Simulation summary

HSE06+D3 run on elemental sulfur (S) (No. 14), under an applied pressure of 3 GPa finished: computed smallest direct gap = 3.116 eV
GGA-PBEsol run on CoTa (No. 221) (remark: not the ground state) finished: unit-cell edge length a = 3.037 angstrom, crystallographic density Dx = 14.22 g/cc, mean nearest-neighbour (NN) spacing = 2.630 angstrom, shortest Ta–X distance (X in the first shell) = 2.630 angstrom, first-shell Ta bond distance (max.) = 2.630 angstrom
MACE-MPA-0 (machine-learned potential) run on Co21B6Sn2 (No. 225) finished: formation enthalpy = -0.17 eV/atom
CHGNet 0.3.0 (machine-learned potential) run on B1 magnesium telluride, under uniaxial strain of -0.5% in the [001] direction finished: atomic volume = 26.8 Å³/atom; vs lab value: unstrained MgTe (P63mc): volume 32.42 Å³/atom (diffraction)
HSEsol run on Al6Rh2IrCo2Ru (No. 25), Pmm2 site ordering, fraction of unlike pairs = 50% finished: computed band gap Eg = 0.00 eV
PET-OMat-S (machine-learned potential) run on TiCrIrZn (F-43m) finished: incompressibility = 180 GPa
PET-MAD-S 1.6 (machine-learned potential) run on AuBGeS4 (No. 82), lattice parameters set to AgBGeS4 values finished: G_Hill = 22.36 GPa, Young's modulus E in the Hill approximation = 60.08 GPa, single-crystal elastic constant C11 = 96.30 GPa, single-crystal elastic constant C12 = 45.57 GPa, single-crystal elastic constant C13 = 52.97 GPa, single-crystal elastic constant C33 = 81.20 GPa
SevenNet-0 (machine-learned potential) run on CrPd2 (Fmmm) finished: incompressibility = 213 GPa
r²SCAN run on TiZrGeSi3 (No. 5), under uniaxial strain of +3.6% in the [001] direction finished: first-shell Ge bond distance (max.) = 3.449 angstrom, ⟨ε⊥⟩ = -0.695 %
GGA-PBEsol run on open-framework elemental silicon (Si24) finished: computed smallest direct gap = 0.488 eV; vs lab value: smallest direct gap 1.51 eV (single crystal, optical absorption)
MACE-MPA-0 (machine-learned potential) run on FeCo3Au3 (Cm) finished: incompressibility = 140 GPa
MS1 run on Fe2RuTa (No. 123) finished: magnetization M = 0.67 μ_B/atom
r²SCAN run on HgCdTe2 (R3m), on the lattice of PbCdTe2 finished: electron effective mass = 0.09 mₑ
OFR2 run on Ni7Fe6Cu (No. 123), under an applied pressure of 1.5 GPa finished: density of states N(E) averaged over approximately EF ± 0.4 eV = 0.721 states/eV per atom, near-EF spin polarization = -47.38 %, largest on-site spin moment = 2.717 Bohr magnetons
HSE run on Cu2Hf2GeSiAs2 (No. 115) finished: lowest Γ-point phonon frequency excluding acoustic modes (imaginary reported as negative) = 80.20 1/cm
r²SCAN run on Al6InSb7 (No. 146) finished: formation enthalpy = -0.27 eV/atom
AM05 run on Zn2Si (Fm-3m) finished: density of states N(E) averaged over approximately EF ± 0.2 eV = 0.222 states/eV per atom, ⟨vF⟩ = 10.23 10⁵ m/s
r2SCAN+SOC run on Zn2Ta2C (No. 166) finished: formation enthalpy = -0.27 eV/atom
LDA run on Pt3Mn (No. 123) (remark: not the ground state) finished: magnetization M = 0.87 μ_B/atom; vs lab value: Pt3Mn (Pm-3m): saturation moment per atom 1.01 μB
GGA-PBEsol run on Cu2Mg2Ba3As4 (No. 164), lattice parameters set to Ba3Mg2Cu2Sb4 values finished: incompressibility = 24 GPa
HSE run on Mg3MnO4 (Cmmm) finished: G_Hill = 110.5 GPa, Young's modulus E in the Hill approximation = 270.9 GPa, largest on-site spin moment = 4.393 Bohr magnetons, polycrystalline Poisson's ratio ν (Hill average) = 0.226, longitudinal sound velocity vl (polycrystalline) = 8.725 km s⁻¹, speed of sound (shear waves, polycrystal) = 5.189 km s⁻¹
r²SCAN run on Ga3Co7 (No. 12) (remark: doubtful: it includes the strain energy of another functional's geometry) finished: formation enthalpy = -0.12 eV/atom
vdW-DF-cx run on NiNbSi (No. 74) (remark: doubtful: it includes the strain energy of another functional's geometry) finished: total energy with respect to the Pnma structure = 59.51 meV atom⁻¹
HSE run on ScCsS2 (No. 194), under an applied pressure of 0.5 GPa finished: atomic volume = 25.5 Å³/atom